Simulation summary

According to PET-MAD-S 1.6 (machine-learned potential), Ba$_2$LaNbO$_6$ (space group C2/m) (+1% uniaxial deformation along [100]) has a lowest optical phonon at the zone centre (negative if imaginary) of 49.42 cm⁻¹. At the r2SCAN level, ordered Cd$_{0.25}$Mg$_{0.75}$S$_{0.5}$Te$_{0.5}$ (space group Pm) shows a shortest distance from Te to its first shell of neighbours of 2.724 Å and a longest distance from Te to its first shell of neighbours of 2.805 Å. At the HSE06 level, CsLuO2 (space group P63/mmc) shows a calculated band gap of 4.00 eV. According to PBEsol, TiTaSi (space group P4/nmm) (remark: without LO-TO splitting) has a highest zone-center phonon frequency of 390 cm-1. At the PBEsol level, ordered Zn$_{0.25}$Cd$_{0.5}$Hg$_{0.25}$Se (space group Cm) shows a volume of 26.8 Å³/atom. According to MACE-MPA-0+D3(BJ) (machine-learned potential), Ca3Sb2S4Te2 (space group R-3m) (+1.5% biaxial strain in the (0001) plane) has a volume of 26.3 Å³/atom. At the PBEsol level, TaMo$_2$Mn (space group Immm) shows a formation energy of -0.02 eV/atom. At the SevenNet-l3i5+D3(BJ) (machine-learned potential) level, NaSr$_2$O$_6$I (space group R-3) (remark: doubtful: the cell is unstable against strain in DFT) shows an elastic constant C44 of 23.92 GPa, a Poisson's ratio (Hill average) of 0.351, a longitudinal speed of sound in a polycrystal of 4.713 km/s, a transverse speed of sound in a polycrystal of 2.259 km/s and an elastic Debye temperature of 316.2 K. According to HSE06, Ru2PtNi (space group Cmmm) (remark: without LO-TO splitting) has a highest zone-center phonon frequency of 246 cm-1. In experiments on unstrained LiBeP (P4/nmm), the volume is 13.15 Å³/atom (diffraction). At the PBEsol+D3(BJ) level, LiBeP (space group P4/nmm) (+1.5% uniaxial deformation along [001]) shows a volume of 12.2 Å³/atom. According to HSE06, CoNi$_5$ (space group P-62m) has a calculated band gap of 0.00 eV. According to r2SCAN, TaIrSi (space group F-43m) (-4.5% uniaxial deformation along [111]) has a lattice constant a of 5.887 Å, a density of 13.09 g/cm³, a mean distance to the nearest neighbour of 2.487 Å, a shortest distance from Ta to its first shell of neighbours of 2.504 Å, a longest distance from Ta to its first shell of neighbours of 2.565 Å and a mean transverse strain of 1.331 %. According to HSE06, CuHg$_2$GaS$_4$ (space group I-4) has a mean electron effective mass of 0.12 m_e. At the r²SCAN+SOC level, VPt$_2$ (space group I4/mmm) shows a density of states within about 0.2 eV of the Fermi level of 0.630 states/eV per atom and a mean Fermi velocity of 3.315 10⁵ m/s. According to PBEsol, AgCuZnGeSe$_4$ (space group I-4) has an elastic constant C44 of 30.69 GPa, a Poisson's ratio (Hill average) of 0.341, a longitudinal speed of sound in a polycrystal of 4.086 km/s, a transverse speed of sound in a polycrystal of 2.007 km/s and an elastic Debye temperature of 236.7 K. At the rMS-RPBEl level, LaLuV2O8 (space group I-4m2) (+1% biaxial strain in the (001) plane) shows an energy relative to the unstrained cell of 1.299 meV/atom and a mean in-plane stress, positive in tension of 1.848 GPa.